{"compound": "Ga3AsP2", "space_group": "Cc, monoclinic", "method": "GFN1-xTB (tight binding)", "V/N [Å³/atom]": 22.9}
{"compound": "C14 ZrAl2", "system": "(10-10) surface plane, slab thickness = 13.7 Å", "method": "DFT (PBE)", "D(E) averaged from about 0.2 eV below to about 0.2 eV above EF [states/eV per atom]": 0.514}
{"compound": "KNaTaNbO6", "space_group": "Pmmm, orthorhombic", "method": "DFT (PBE)", "formation energy from the elements [eV per atom]": -2.63}
{"compound": "InGaZnO4", "space_group": "R3m, rhombohedral", "system": "neutral indium self-interstitial, (0001) biaxial strain ε = +0.8% (indexed on the ordered crystal's axes), 28 atoms per cell, elemental reference states", "method": "DFT (r2SCAN)", "defect formation energy [eV]": 5.41}
{"compound": "Pt2GeSi", "space_group": "Pmc2_1, orthorhombic", "system": "(010) surface plane, slab thickness = 18.0 Å", "method": "DFT (PBEsol)", "mean nearest-neighbour distance [angstrom]": 2.415, "film thickness t from the outermost nuclear positions [angstrom]": 16.56, "closest atom–atom distance [angstrom]": 2.332}
{"compound": "LiBaGaP2", "space_group": "I-4m2, tetragonal", "method": "MACE-MPA-0 (machine-learned potential)", "wavenumber of the lowest-lying optical phonon at the Brillouin zone centre (negative if imaginary) [cm⁻¹]": 51.11}
{"compound": "TiNiSi2", "space_group": "Pmm2", "system": "In substituting for Si (site 1 of 2), 1 in 16", "method": "DFT (PBEsol)", "D(E) averaged from about 0.4 eV below to about 0.4 eV above EF [states/eV per atom]": 0.540}
{"compound": "WSiO4", "space_group": "I-4m2, tetragonal", "method": "DFT (PBE)", "a-axis length [angstrom]": 6.312, "unit-cell edge length c [angstrom]": 5.297}
{"compound": "Al3S4", "space_group": "Fd-3m, cubic", "system": "neutral aluminum vacancy (6-fold site), 56-atom supercell", "method": "DFT (PBEsol)", "D(E) averaged from about 0.4 eV below to about 0.4 eV above EF [states/eV per atom]": 0.164}
{"compound": "PdNiSi2", "space_group": "Pmc21", "system": "(110) surface, 8.8 Å film", "method": "DFT (PBEsol)", "E_surf [J/m2]": 1.57}
{"compound": "CoAl6", "space_group": "I4/mmm, tetragonal", "system": "(100) surface plane, slab thickness = 7.0 Å", "method": "EAM (force field)", "E_surf [J/m2]": 1.17}
{"compound": "Y2Sc2InN5", "space_group": "R-3m", "method": "MACE-MPA-0+D3(BJ) (machine-learned potential)", "incompressibility [GPa]": 188}
{"compound": "rutile VO2", "space_group": "P42/mnm", "system": "(100) surface, 13.7 Å film", "method": "DFT (PBE)", "mean nearest-neighbour distance [angstrom]": 1.860, "film thickness t from the outermost nuclear positions [angstrom]": 13.42, "closest atom–atom distance [angstrom]": 1.744}
{"compound": "CaSb2", "space_group": "P21/m", "method": "DFT (r2SCAN)", "D(E) averaged from about 0.4 eV below to about 0.4 eV above EF [states/eV per atom]": 0.255}
{"compound": "NaInO2", "space_group": "R-3m, rhombohedral", "system": "neutral oxygen vacancy, 28-atom supercell", "method": "DFT (PBEsol)", "avg. 1NN radial relaxation around the defect (+ outward, − inward) [angstrom]": 0.023, "greatest distance moved by any host atom [angstrom]": 0.092}
{"compound": "spinel MgIn2S4", "method": "DFT (PBEsol)", "Γ-point frequency of the computational cell's topmost phonon branch [cm⁻¹]": 345.1}
{"compound": "SrCu2O3", "space_group": "Cmmm, orthorhombic", "method": "DFT (PBE)", "D(E) averaged from about 0.2 eV below to about 0.2 eV above EF [states/eV per atom]": 0.322}
{"compound": "YTaO4", "space_group": "P2_1/c, monoclinic", "method": "DFT (PBE)", "hole conductivity effective mass (directional harmonic mean) [m0]": 3.522}
{"compound": "TaNbAsP", "space_group": "Imm2, orthorhombic", "method": "DFT (PBEsol)", "a-axis length [angstrom]": 3.345, "cell length b [angstrom]": 3.406, "unit-cell edge length c [angstrom]": 11.44, "crystal density [g cm⁻³]": 9.675, "mean nearest-neighbour distance [angstrom]": 2.538, "closest atom–atom distance [angstrom]": 2.510}
{"compound": "Hf3Si3N8", "space_group": "R3", "method": "DFT (PBE)", "calculated band gap [eV]": 2.81}
{"compound": "InGaPSb", "space_group": "R3m", "method": "DFT (PBE)", "calculated band gap [eV]": 0.00}
{"compound": "ferroelectric LiTaO3", "system": "neutral lithium-on-tantalum antisite defect, vs. pure elements, 40 atoms/cell", "method": "DFT (PBE)", "remark": "doubtful: it includes the strain energy of another functional's geometry", "defect formation energy [eV]": 13.77}
{"compound": "zinc-blende SnC", "space_group": "F-43m, cubic", "system": "(110) surface plane, hydrogen-terminated film, 7.2 Å thick", "method": "DFT (PBE)", "slab thickness between the outermost non-H nuclei [angstrom]": 5.379, "d_min (non-H atoms only) [angstrom]": 2.178}
{"compound": "Sr2ZrSnO6", "space_group": "I4/m, tetragonal", "method": "DFT (LDA)", "calculated largest gap near EF [eV]": 4.022, "calculated energy separation between the highest filled and lowest empty states [eV]": 4.022}
{"compound": "Al2B2N2AsP", "space_group": "Pmm2, orthorhombic", "method": "MACE-MPA-0+D3(BJ) (machine-learned potential)", "remark": "doubtful: it relaxed to a cell whose proportions differ from the given one's by over 8%", "formation energy referenced to the P-6m2 phases of AlBNAs and AlBNP [meV per atom]": 0.279}
{"compound": "β-CsCl", "method": "PW91", "V/N [Å³/atom]": 43.9, "measured": "volume = 43.24 Å³/atom (diffraction)"}
{"compound": "MnZnO2", "space_group": "P1", "method": "DFT (r2SCAN)", "maximum local spin moment [μ_B]": 3.928}
{"compound": "BiI3", "space_group": "P-31m, trigonal", "system": "nanosheet, number of layers: 2", "method": "DFT (LDA)", "ionization energy [eV]": 6.55, "measured": "BiI3 (R-3): ionisation energy = 6.3 eV (film, ultraviolet photoelectron spectroscopy)"}
{"compound": "AlNbN2Br2", "space_group": "Pm, monoclinic", "system": "nanosheet, number of layers: 2", "method": "HSE06@PBE", "remark": "doubtful", "ionization energy [eV]": 6.12}
{"compound": "ZnAg3", "space_group": "P6_3/mmc, hexagonal", "system": "(0001) surface plane, slab thickness = 6.9 Å", "method": "DFT (r2SCAN)", "E_surf [J/m2]": 0.87}
{"compound": "Fe2PtNi", "space_group": "Pmmm, orthorhombic", "system": "(110) surface plane, slab thickness = 8.5 Å", "method": "DFT (PBEsol)", "D(E) averaged from about 0.2 eV below to about 0.2 eV above EF [states/eV per atom]": 0.887, "spin polarization near the Fermi level [%]": -58.85, "maximum local spin moment [μ_B]": 2.850}
{"compound": "AgAsO2", "space_group": "C2, monoclinic", "method": "WC", "remark": "doubtful: it includes the strain energy of another functional's geometry", "formation energy from the elements [eV per atom]": -0.76}